Calculated properties

compound, space group, case, method, remark, result, measured
rhombohedral Mo₆CaS₈, "R3̄, no. 148", -, DFT (r2SCAN), -, "bandwidth of hyperbolic dispersion 0.00 eV; CIE 1976 a,b chroma 7; L* 73; redness (a*) -2; b* 7; lowest of the three principal plasma energies 1.51 eV", -
tetragonal HgTh, "P4/mmm, no. 123", -, anisotropic Eliashberg theory in PBEsol, -, anisotropic Eliashberg T_c 0.4 K, -
trigonal GeICl, "P3m1, no. 156", -, r²SCAN+rVV10, -, total magnetic moment per atom 0.00 μB/atom, -
Tl4I3Br, Im-3m, -, r²SCAN+rVV10, -, average electron effective mass 0.36 m_e, -
Li2LuON, P3m1, temperature: 300, DFT (r2SCAN), -, "κ_L along the highest-κ direction at 300 K (r2SCAN, BTE) 10.25 W/m-K; Tr(κ_L)/3 of the isotopically pure material at 300 K (BTE, r2SCAN functional) 8.76 W/m-K; four-phonon contribution to the total scattering rate of heat-carrying phonons at 300 K (BTE, r2SCAN) 6 %; phonon mean free path at 50% cumulative lattice thermal conductivity at 300 K (BTE, r2SCAN) 43.9 nm", -
Y6TeO12, R-3, -, DFT (r2SCAN), -, total magnetic moment per atom 0.00 μB/atom, -
cubic PbZnSrBa, "F4̄3m, no. 216", element: Sr, "a learned potential, harmonic, on a structure that the potential relaxed and DFT didn't", -, "lowest Γ-point optical phonon frequency from a machine-learned potential (negative if imaginary) 65 cm-1; highest Γ-point phonon frequency without LO-TO splitting (machine-learning potential) 103 cm-1; minimum phonon frequency over cell-doubling q-points with a machine-learned interatomic potential (negative values denote imaginary frequencies) 31 cm-1; largest imaginary phonon frequency from a machine-learning potential (given as negative, 0 if none) 0 cm-1; maximum phonon frequency (machine-learning potential) 114 cm-1; average phonon frequency from a machine-learning interatomic potential 75 cm-1", -
CsCaTaO4, I-4, -, DFT (r2SCAN), without LO-TO splitting, top zone-centre optical mode 892 cm-1, -
wurtzite-derived Mg₂SbN₃, -, -, r²SCAN with spin-orbit coupling, -, overall uniaxial spin fraction at the conduction band minimum in r²SCAN 64 %; valley splitting at the valence band maximum (r2SCAN) 0.000 meV, -
orthorhombic WSiSe₄, "Pca2₁, no. 29", -, r²SCAN+rVV10, -, total magnetic moment per atom 0.00 μB/atom, -
orthorhombic RhLaGeSi, "Cmcm, no. 63", -, DFT (PBEsol), -, "αK_T (PBEsol, 300 K) 3.16 MPa/K", -
Rb2TeO4, P4122, -, DFT (r2SCAN), -, enthalpy of formation -1.52 eV/atom, -
cubic ScLiRb₂Cl₆, "Fm3̄m, no. 225", -, hybrid DFT (HSE06), -, theoretical electronic band gap 5.35 eV, -
CaSb2S3I2, C2/m, -, hybrid DFT (HSE06), -, theoretical direct band gap 2.01 eV, -
HgIBr, P42mc, -, r²SCAN+D4, -, total magnetic moment per atom 0.00 μB/atom, -
cubic IrCaAs, "P2₁3, no. 198", -, r²SCAN+rVV10, -, total magnetic moment per atom 0.00 μB/atom, -
orthorhombic RhCoMgO₄, "Imma, no. 74", -, DD-r²SCANH with spin-orbit coupling, -, theoretical electronic band gap 2.99 eV, -
CaPt4Cd4, I4/mmm, -, DFT (PBE), -, enthalpy of formation -0.29 eV/atom, -
eitelite Na₂MgC₂O₆, -, -, hybrid DFT (HSE06), -, theoretical direct band gap 6.68 eV, -
cubic Zn₃Pt₄Ge₃Si₂, "P4̄3m, no. 215", -, DFT (r2SCAN), -, average volume per atom 17.0 A^3/atom, -
trigonal Hf₂CH₂, "P3̄m1, no. 164", -, DFT (r2SCAN), -, average volume per atom 10.2 A^3/atom, -
hexagonal potassium graphitide, "P6/mmm, no. 191", -, "PBEsol, harmonic", -, "minimum PBEsol ω_opt at Γ (< 0 if imaginary) 79 cm-1; ω_max(Γ) (PBEsol, no NAC) 1346 cm-1; lowest phonon frequency at cell-doubling q-points (PBEsol, negative if imaginary) 42 cm-1; most negative imaginary-mode wavenumber calculated with the PBEsol functional (0 if none) 0 cm-1; highest phonon frequency calculated with PBEsol 1491 cm-1; mean vibrational frequency calculated with the PBEsol functional 785 cm-1", "KC8 (stage-1 graphite intercalation compound, Fddd): highest zone-centre phonon 1510 cm⁻¹ (300 K, Raman spectroscopy)"
orthorhombic dicesium telluride, "Pnma, no. 62", -, the Wannier-Mott model (on r²SCAN's masses and permittivity), -, Wannier exciton Bohr radius a_X 9.1 Å; excitonic binding energy E_B from the Mott–Wannier model 0.186 eV, -
Zn2GeSe2S2, Fmm2, -, DFT (r2SCAN), -, enthalpy of formation -0.67 eV/atom, -